As4 Co4 S3 Se1 [R3] by PBEsol -> formation energy -0.5 eV per atom
N2 Se1 Th2 [P-3m1], +2% uniaxial strain along [1-100], other dimensions held by HISS+SOC -> theoretical direct band gap 2.855 eV
Nb1 Ni1 P2 [P6_3/mmc] by PBEsol -> average volume per atom 14 Å3/atom [measured: Nb1 Ni1 P2 (Pnma): volume 13.78 Å³/atom (diffraction)]
Ag1 In1 Sn1 Te4 [I-4] by MACE-MPA-0+D3(BJ) (machine-learned potential) -> formation energy -0.2 eV per atom
As1 La4 Pt4 Sb3 [Imm2] by MACE-MPA-0 (machine-learned potential) (remark: doubtful: the cell and its end members may not have kept one structure) -> ΔH_mix relative to LaPtAs (P63/mmc) and LaPtSb (P63/mmc) 7.150 meV atom⁻¹
SrTiF6 (strontium fluorotitanate) [R-3m], -1.5% biaxial strain in the (0001) plane by SOGGA -> static dielectric constant κ 18
Ag2 Ga1 Sc1 Se2 Te2 [C2] by HSE06 -> average volume per atom 29 Å3/atom
Nb2PtS4Se2 [P3m1] by r2SCAN+D3(BJ) -> lowest zone-center optical phonon frequency (negative if imaginary) 23.95 cm-1
C6 Hf5 Nb1 [P-3m1] by r2SCAN+SOC -> formation energy -1.1 eV per atom
In1 Sn1 [P-1] by LDA -> electronic density of states near the Fermi level (within about 0.2 eV) 0.483 states/eV per atom, average Fermi velocity 12.76 10⁵ m/s
Ag3 Ca2 Sc1 [P4/mmm] by HSE06 -> electronic density of states near the Fermi level (within about 0.2 eV) 0.547 states/eV per atom
MgZn3O4 [R3m] by PBEsol -> formation energy -1.8 eV per atom
As2 In4 N1 Sb1 [R3m] by LDA -> electronic density of states near the Fermi level (within about 0.2 eV) 0.111 states/eV per atom
wurtzite GaN [P63mc] by PBEsol -> n_avg (long-wavelength limit, mean over directions) 2.430, Δn (n_e − n_o) 0.036 [measured: refractive index 2.29 (wurtzite, at 1240 nm)]
Al2 Ga2 S3 Sr2 Te5 [P1] by PBEsol -> static dielectric constant κ 12
Al1 Be1 In1 Se4 [I-4] by LDA -> average volume per atom 23 Å3/atom